How well do first-principles methods describe C4H8Cl2CuN2O4 (C2/c)?

Volume
- calculated, r2SCAN+rVV10: 10.34 Å³/atom
- lab: 10.62 Å³/atom (150 K, diffraction)